At the HSE06 level, BaAlBO4 [Cm] shows a computed band gap of 6.07 eV.
At the HSE06 level, LiCl [P6_3mc] shows a computed band gap of 7.41 eV. In experiments on LiCl (NaCl structure, Fm-3m), the band gap is 9.5 eV (approximate value).
At the DD-RSH-CAM with spin-orbit coupling level, BaTe3 [P-42_1m] shows a computed band gap of 1.42 eV.
According to HSE06, yavapaiite-type SrGe(PO4)2 [C2/m] has a computed band gap of 6.43 eV.
According to HSE06, Cu2ZnSnTe3Se [P1] has a computed band gap of 0.60 eV.
At the TASK level, CaCdSeS [P3m1] shows a computed band gap of 2.12 eV.
At the HSE06+D3 level, AsO2 [Pnma] shows a computed band gap of 5.64 eV.
According to r2SCAN, RbZnAuS2 [Cccm] has a computed band gap of 2.23 eV.
At the DD-r2SCANH with spin-orbit coupling level, AlTe [P6_3/mmc] shows a computed band gap of 1.68 eV.
At the DD-r2SCANH with spin-orbit coupling level, NaZn2AlS4 [I-42m] shows a computed band gap of 4.47 eV.
At the DD-RSH-CAM with spin-orbit coupling level, CaZn2Se3 [Cc] shows a computed band gap of 3.38 eV.
According to r2SCAN+rVV10, Pt3Pb2Te2 [Pmmn] has a computed band gap of 0.00 eV.
At the HSE06 level, Ca3(AsO4)2 [P21/c] shows a computed band gap of 5.59 eV.
According to r2SCAN, Ca2Cu3 [Cmce] has a computed band gap of 0.00 eV.
According to HSE06, CuZn2AlS4 [I-42m] has a computed band gap of 3.14 eV.
At the HSE06 level, Cu2HgSiS4 [Pmn2_1] shows a computed band gap of 1.68 eV.
At the HSE06 level, InGeTe [R-3m] shows a computed band gap of 0.19 eV.
At the DD-RSH-CAM level, ilmenite MgTiO3 shows a computed band gap of 6.84 eV. In the lab, it shows a band gap of 3.7 eV (298 K).
According to HSE06, GaAlSb2 [I-42d] has a computed band gap of 1.39 eV.
At the HSE06 level, TmCuO2 [R-3m] (remark: 4f levels left out) shows a computed band gap of 3.98 eV.
At the HSE06 level, Al2IrO6 [P4_2/mnm] shows a computed band gap of 0.99 eV.
According to HSE06, Y4InN3 [Cmcm] has a computed band gap of 0.00 eV.
According to G0W0 with spin-orbit coupling, InAlN2 [Pna2_1] has a computed band gap of 3.07 eV. In the lab, Al0.5In0.5N (alloy, wurtzite, P63mc) shows an optical gap of 2.56 eV (film, sputtered on sapphire, degenerate n-type 10^20-10^21 cm-3, Burstein-Moss shifted).
At the optB86b-vdW level, NOF [P2_12_12_1] shows a computed band gap of 3.07 eV.
At the HSEsol level, MgIn2S4 [Fd-3m] shows a computed band gap of 2.68 eV.
At the r2SCAN+rVV10 level, Mg2CdSeS2 [Cmc2_1] shows a computed band gap of 2.92 eV.
According to r2SCANh, Ruddlesden–Popper Ba3Sn2O7 has a computed band gap of 3.55 eV.
At the DD-r2SCANH with spin-orbit coupling level, Cu2Ga2TeS3 [C2] shows a computed band gap of 1.73 eV.
According to DD-RSH-CAM with spin-orbit coupling, ScNbO4 [C2/m] has a computed band gap of 6.19 eV. Measurements on ScNbO4 (monoclinic wolframite-type, P2/c) find a band gap of 4.8 eV (powder, UV-vis diffuse reflectance).
At the r2SCAN level, Sc2OsIr [Fm-3m] shows a computed band gap of 0.00 eV.
According to HSE06, AgCd3Cl8 [C2/m] has a computed band gap of 1.02 eV.
According to DD-r2SCANH with spin-orbit coupling, Bi4Ta2O11 [P-1] has a computed band gap of 4.06 eV.